First-principles data

(11-20)-oriented Zr2BTe surface (space group P6_3/mmc, no. 194), t_film = 9.0 Å
functional: HSE06 hybrid DFT
density of states N(E) averaged over approximately E_F ± 0.2 eV: 0.245 states/eV per atom

Ag2SiSe3 (space group Cmc2_1, no. 36)
functional: revTPSS
electron band mass: 0.13 mₑ

Ta2AuAl (space group Immm, no. 71), Li-on-Au substitution, on 1 of 9 sublattice sites
functional: HSE06 hybrid DFT
remark: doubtful: it includes the strain energy of another functional's geometry
substitution energy: 1.76 eV

CsCl-type VRu, Nb-on-vanadium substitution, on 1 of 16 sublattice sites
functional: HSE06 hybrid DFT
density of states N(E) averaged over approximately E_F ± 0.4 eV: 0.726 states/eV per atom

(010)-oriented Ca3Ni2Ga4 surface (space group C2/m, no. 12), t_film = 8.6 Å
functional: DFT-LDA
remark: doubtful: it includes the strain energy of another functional's geometry
surface energy γ: 1.16 J/m2

(110)-oriented L10 VPt surface, t_film = 5.7 Å
functional: WC
workfunction: 4.81 eV

low-temperature orthorhombic La2CuO4, Sc-on-La substitution, on 1 of 8 sublattice sites
functional: BEEF-vdW
density of states N(E) averaged over approximately E_F ± 0.4 eV: 0.164 states/eV per atom

SrCoSi (space group P4/nmm, no. 129)
functional: SevenNet-0 (machine-learned potential)
remark: doubtful: it relaxed to a cell whose proportions differ from the given one's by over 8%
bulk modulus: 38 GPa

Ta2MoIr3 (space group Pmc21)
functional: r2SCAN meta-GGA
heat of formation: -0.56 eV atom⁻¹

MgFe6Ge6 (space group P6/mmm, no. 191)
functional: DFT (PBEsol)
volume: 12.9 Å^3/atom
observed: volume = 13.76 Å³/atom (diffraction)

InGa2P3 (space group C2/m, no. 12)
functional: HSE06 hybrid DFT
calculated direct band gap: 1.521 eV

γ-InSe (space group R3m), sheet, 2 layers
functional: PBEsol+D3
cleavage energy E_cl: 0.36 J/m2

Sn3S3Se2Te (space group Cm, no. 8), two-dimensional structure, 1 ML
functional: r²SCAN+rVV10
remark: doubtful
EA: 5.50 eV

ScMnFe4 (space group F-43m, no. 216)
functional: HSE06 hybrid DFT
heat of formation: 0.00 eV atom⁻¹

Sc6Ru5Co (space group Immm, no. 71)
functional: vdW-DF-cx
remark: doubtful: it includes the strain energy of another functional's geometry
heat of formation: -0.52 eV atom⁻¹

ZrCl, neutral Cl-site vacancy in a sheet, 36-atom supercell
functional: SOGGA
remark: doubtful
workfunction: 4.38 eV